Computed values

## α-K<sub>2</sub>CO<sub>3</sub> (P6<sub>3</sub>/mmc), +3% uniaxial strain along [0001]
HSE06@PBE results
calculated energy band gap: 4.96 eV

## GaSe, sheet, +3% uniaxial strain in its plane, at right angles to a shortest lattice vector, other dimensions held
r²SCAN+D3(BJ)-ATM results
electron affinity: 3.81 eV

## B2 RuAl (Pm-3m)
PBE results
volume: 13.6 Å³/atom
measured: volume = 13.39 Å³/atom (diffraction)

## monoclinic SiGe<sub>5</sub>N<sub>8</sub> (Pm), +1.6% biaxial strain in the (001) plane, other dimensions held
PET-OMat-S (machine-learned potential) results
strain energy: 8.263 meV/atom
mean in-plane stress (negative in compression): 6.486 GPa

## orthorhombic Nb<sub>4</sub>TaCN<sub>4</sub> (Amm2)
PET-OMat-S (machine-learned potential) results
volume: 11.2 Å³/atom

## tetragonal Ag<sub>2</sub>Na<sub>3</sub> (P4/mmm), at 2 GPa
PBEsol results
mean density of states in a window of roughly ±0.2 eV centred on E<sub>F</sub>: 0.271 states/eV per atom

## B2 NiGa (Pm-3m), -3% biaxial strain in the (110) plane
PBEsol results
lowest zone-center optical phonon frequency (negative if imaginary): 193.1 cm⁻¹

## trigonal Cd<sub>2</sub>SSe (P3m1), +0.5% uniaxial strain along [0001]
MACE-MPA-0+D3(BJ) (machine-learned potential) results
lowest zone-center optical phonon frequency (negative if imaginary): 33.39 cm⁻¹

## hexagonal MoW<sub>3</sub>S<sub>4</sub>Se<sub>4</sub> (P-6m2)
PBE+D3(BJ) results
formation energy per atom: -0.75 eV atom⁻¹

## monoclinic ZrSi<sub>3</sub>Ge<sub>4</sub> (Cm)
PET-MAD-S 1.6 (machine-learned potential) results
volume: 18.8 Å³/atom

## RbCaCr4As4 (P4/mmm)
PBE results
volume: 21.7 Å³/atom

## rhombohedral Hf<sub>5</sub>CP<sub>4</sub> (R-3m)
PBEsol results
formation energy per atom: -1.21 eV atom⁻¹

## AuIn8Sb (C222), on the lattice of AuSn8Sb
PBE results
mean density of states in a window of roughly ±0.2 eV centred on E<sub>F</sub>: 0.522 states/eV per atom

## orthorhombic Cu<sub>3</sub>BaO<sub>4</sub> (Cmmm), +2% biaxial strain in the (001) plane
r²SCAN+D3(BJ) results
mean density of states in a window of roughly ±0.2 eV centred on E<sub>F</sub>: 0.392 states/eV per atom

## klockmannite CuSe (P63/mmc), +1.6% uniaxial strain along [0001]
PBEsol results
unit cell dimension a: 3.960 Å
unit cell dimension c: 17.48 Å
density: 5.981 g/cc
mean nearest-neighbour distance: 2.354 Å
shortest Cu–X distance (X in the first shell): 2.286 Å
first-shell Cu bond distance (max.): 2.469 Å
measured: unstrained CuSe (P63/mmc): density = 5.99 g/cm³ (298 K); unstrained CuSe (klockmannite, P63/mmc): a = 3.938, c = 17.25 Å

## orthorhombic SrH<sub>4</sub>O<sub>3</sub> (Pmc2<sub>1</sub>), +1.6% biaxial strain in the (100) plane, other dimensions held
PBE+D3(BJ) results
remark: doubtful
hole conductivity effective mass (directional harmonic mean): 3.572 mₑ

## cubic perovskite RuBaO<sub>3</sub>
PBE results
elastic tensor component C<sub>44</sub>: 85.39 GPa
ν<sub>H</sub>: 0.262
polycrystalline longitudinal elastic wave velocity v<sub>l</sub>: 6.039 km/s
polycrystalline shear wave velocity: 3.429 km/s
Debye temperature derived from elastic moduli: 478.4 K

## Sr3ZrTiRuO9 (P3m1), -2.4% uniaxial strain along [0001]
LDA+U results
remark: doubtful: the average over energy may be far from the value at the Fermi level itself, and can even change the other way
mean density of states in a window of roughly ±0.4 eV centred on E<sub>F</sub>: 0.245 states/eV per atom
spin polarization ratio near the Fermi energy: -37.01 %

## tetragonal FeTiPb<sub>2</sub>O<sub>6</sub> (P4/mmm)
PET-OMat-S (machine-learned potential) results
G<sub>VRH</sub>: 72.74 GPa
E<sub>Hill</sub>: 186.9 GPa
elastic tensor component C<sub>11</sub>: 232.1 GPa
elastic tensor component C<sub>12</sub>: 106.6 GPa
elastic tensor component C<sub>13</sub>: 109.0 GPa
elastic tensor component C<sub>33</sub>: 194.3 GPa

## hexagonal Cd<sub>2</sub>MgS<sub>3</sub> (P6<sub>3</sub>mc), +2% biaxial strain in the (10-10) plane
PBE results
volume: 25.6 Å³/atom

## MoSeTe, sheet, -2.4% biaxial strain in its plane
HSE06@PBE results
calculated lowest direct band-gap energy E<sub>dir</sub>: 2.171 eV

## WSSe, sheet, +2.4% biaxial strain in its plane
r2SCAN results
calculated lowest direct band-gap energy E<sub>dir</sub>: 1.506 eV

## NaAg2PS4 (I-42m)
RPBE results
calculated lowest direct band-gap energy E<sub>dir</sub>: 2.357 eV

## orthorhombic MoW<sub>2</sub>Si<sub>6</sub> (C222), -0.8% biaxial strain in the (100) plane
r2SCAN results
first-shell Mo bond distance (max.): 2.654 Å
strain perpendicular to the (100) plane: 0.395 %